Simulation summary

| Compound | Space group | Case | experiment | Method | Remark | Result |
|---|---|---|---|---|---|---|
| tetragonal Hf3Te2 | I4/mmm | substitutional lead impurity at the hafnium site (13-fold site), substituted fraction x = 1/15 | - | OFR2 | doubtful: it includes the strain energy of another functional's geometry | substitution energy 1.74 eV |
| (100)-oriented monoclinic W6Ag surface | C2/m | slab thickness = 9.4 Å | - | DFT-PBEsol | - | work function 4.13 eV |
| cubic Cs2NaInH6 | Fm-3m | substitutional strontium impurity at the cesium site, substituted fraction x = 1/8 | - | PBE0 | - | calculated widest gap near the Fermi level 1.737 eV; largest spin moment on one atom 0.076 μB |
| hexagonal Y2PtSi3 | P6/mmm | substitutional germanium impurity at the silicon site, substituted fraction x = 1/12 | - | DFT-PBEsol | - | substitution energy 0.29 eV |
| (010)-oriented monoclinic Cd3ZnS3Se surface | Cm | slab thickness = 8.1 Å | - | optB88-vdW | - | ionization energy 6.22 eV |
| wolframite-type MgWO4 | P2/c | - | band gap = 4.95 eV (77 K, excitation threshold of thermally stimulated luminescence) | PBE0@PBE | - | calculated band gap 5.85 eV |
| trigonal Pb3Zr2TiO9 | P3m1 | neutral titanium-on-lead antisite (site 2 of 3), 30 atoms/cell | - | r²SCAN+rVV10 | - | calculated widest gap near the Fermi level 2.157 eV; calculated gap between filled and empty levels 0.000 eV |
| SrMg2Pt | R3m | (11-20) surface, 11.5 Å film | - | DFT-HSE06 | - | work function 3.16 eV |
| hexagonal Sc4GaC2Bi | P-6m2 | neutral bismuth vacancy, 32-atom host supercell, chemical potentials taken from the elemental phases | - | DFT-r2SCAN | - | formation energy 1.14 eV |
| InGa5AlSb7 | Cm | Ge substituting for Sb (site 4 of 7), 1 in 21 | - | r²SCAN+SOC | doubtful: it includes the strain energy of another functional's geometry | substitution energy 0.56 eV |
| (10-10)-oriented hexagonal ZrPtSi surface | P-62m | slab thickness = 9.5 Å | - | DFT-PBEsol | - | work function 4.57 eV |
| InGaSSe2 | R3m | - | - | HSEsol | - | calculated band gap 1.33 eV |
| zircon-type YbVO4 | - | - | - | DFT-PBEsol | - | density of states within about 0.4 eV of the Fermi level 1.351 states/eV per atom; spin polarisation near the Fermi level -85.52 %; largest spin moment on one atom 0.836 μB |
| rhombohedral Ag2SnGeBr6 | R3 | - | - | DFT-HSE06 | - | calculated widest gap near the Fermi level 2.583 eV; calculated gap between filled and empty levels 2.583 eV |
| MoIr3 | P63/mmc | Ta substituting for Mo, 1 in 6 | - | DFT-PBEsol | - | density of states within about 0.4 eV of the Fermi level 0.569 states/eV per atom |
| Ti2MnPt2PdAl2 | P-4m2 | - | - | DFT-HSE06 | - | density of states within about 0.4 eV of the Fermi level 0.339 states/eV per atom |
| Cu10In5B5Se18Br2 | P1 | far pair | - | CAM-B3LYP | - | calculated widest gap near the Fermi level 3.721 eV; calculated gap between filled and empty levels 3.721 eV |
| tetragonal La2Sc2Ge2N | I4/mmm | neutral germanium-on-scandium antisite, 35 atoms/cell | - | DFT-HSE06 | - | density of states within about 0.4 eV of the Fermi level 0.430 states/eV per atom |
| YTaN2O | Pmc21 | (110) surface, 9.0 Å film | - | r²SCAN+rVV10 | - | surface energy 2.37 J/m2 |
| monoclinic Mg2Cd3ZnTe6 | Cm | substitutional lithium impurity at the magnesium site (site 1 of 2), 16.7% Li doping | - | DFT-r2SCAN | - | lattice constant a 15.09 Å; lattice constant b 4.549 Å; lattice constant c 12.90 Å; mean distance from the doped site to its 4 nearest neighbours 2.754 Å; change in volume per atom -0.704 % |
| (010)-oriented monoclinic Bi2InO4F surface | C2/m | slab thickness = 5.1 Å | - | DFT-HSE06 | - | surface energy 1.07 J/m2 |
| Zr3Pt5 | P4/mmm | Sc substituting for Zr (14-fold site), 1 in 12 | - | DFT-r2SCAN | - | lattice constant a 3.493 Å; lattice constant c 11.64 Å; mean distance from the doped site to its 14 nearest neighbours 3.069 Å; change in volume per atom -0.259 % |
| orthorhombic Si3C4 | Imm2 | substitutional boron impurity at the carbon site (site 6 of 8), 6.25% B doping | - | DFT-r2SCAN | - | density of states within about 0.4 eV of the Fermi level 0.034 states/eV per atom |
| SnSiGe2 | Pmc21 | Pb substituting for Sn (site 1 of 2), 1 in 8 | - | DFT-HSE06 | - | substitution energy 0.58 eV |
| hexagonal Hf4InC2As | P-6m2 | neutral carbon-on-arsenic antisite, 32 atoms/cell | - | DFT-r2SCAN | - | density of states within about 0.4 eV of the Fermi level 0.382 states/eV per atom |
| tetragonal Zr3V2Ag | P4/mmm | - | - | AM05 | - | calculated band gap 0.00 eV |
| tetragonal CaNiN | P42/mmc | substitutional boron impurity at the nitrogen site, substituted fraction x = 1/8 | - | DFT-r2SCAN | - | lattice constant a 3.556 Å; lattice constant c 7.062 Å; mean distance from the doped site to its 2 nearest neighbours 1.797 Å; change in volume per atom 2.158 % |
| half-Heusler NaCdAs | - | - | - | PET-OMAD-S (machine-learned potential) | without LO-TO splitting | highest zone-center phonon frequency 203 cm-1 |
| cubic ScZrRuFe | F-43m | - | - | DFT-r2SCAN | - | density of states within about 0.2 eV of the Fermi level 0.492 states/eV per atom; mean Fermi velocity 5.622 10⁵ m/s |
| Ba2CaPt7Al2 | R-3m | neutral Pt-on-Al antisite, 48-atom cell, from the pure elements | - | TM | doubtful: it includes the strain energy of another functional's geometry | formation energy 1.89 eV |
| tetragonal SrPd3Si | P4/nmm | neutral strontium vacancy, 40 atoms/cell | - | DFT-r2SCAN | - | mean outward shift of the defect site's first shell of neighbours -0.030 Å; largest shift of a host atom 0.068 Å |
| tetragonal Ni3CuAl2 | P4/mmm | neutral nickel-on-copper antisite, 24 atoms/cell | - | SCAN+rVV10 | doubtful: the average over energy may be far from the value at the Fermi level itself, and can even change the other way | density of states within about 0.4 eV of the Fermi level 0.515 states/eV per atom |